When Zr3GeO in Cmcm is calculated with DFT-PBEsol, the volume is 16.3 Å³ per atom.
When MgZn2SnSe4 in I-42m is calculated with hybrid DFT (HSE06), the volume is 27.3 Å³ per atom.
When Ta2CN in P3m1, No. 156 is calculated with PET-MAD-S 1.6 (machine-learned potential), the volume is 13.5 Å³ per atom.
When Ca4H7F in P-43m is calculated with DFT (r2SCAN), the volume is 13.3 Å³ per atom.
We ran DFT-PBEsol on TiNbFe4 in P-3m1, No. 164 (remark: doubtful) and found that its volume is 12.1 Å³ per atom.
When magnesium titanate perovskite in Pnma, No. 62 is calculated with hybrid DFT (HSE06), the volume is 9.8 Å³ per atom. Experimentally, MgTiO3 (R-3) has a volume of 10.26 Å³/atom (diffraction).
We ran MACE-MPA-0+D3(BJ) (machine-learned potential) on InAlS2Se in Cmc21, No. 36 and found that its volume is 22.8 Å³ per atom.
We ran MACE-MPA-0 (machine-learned potential) on Sc2SnO2 in I4/mmm and found that its volume is 17.4 Å³ per atom.
When Co2In2SnBi in Cm, No. 8 is calculated with DFT-PBEsol, the volume is 19.9 Å³ per atom.
When BaSr2SnO in P4/mmm is calculated with MS-B86bl, the volume is 30.0 Å³ per atom.
When Ba4AlInSn2As2 in Pm, No. 6 is calculated with DFT (r2SCAN), the volume is 37.4 Å³ per atom.
We ran r2SCAN+rVV10 on SnGe7Se8 in Cm, No. 8 and found that its volume is 24.2 Å³ per atom.
When WFePt2 in I4/mmm, No. 139 is calculated with DFT-PBEsol, the volume is 14.0 Å³ per atom.
When Ti3Ir3SiGe2 in P-62m, No. 189 is calculated with PET-MAD-S 1.6 (machine-learned potential), the volume is 14.8 Å³ per atom.
When Sr2PdGa3 in P-6m2, No. 187 is calculated with PET-MAD-S 1.6 (machine-learned potential), the volume is 25.1 Å³ per atom.
We ran DFT (r2SCAN) on Ga4AlAsSb4 in Cm, No. 8 and found that its volume is 27.6 Å³ per atom.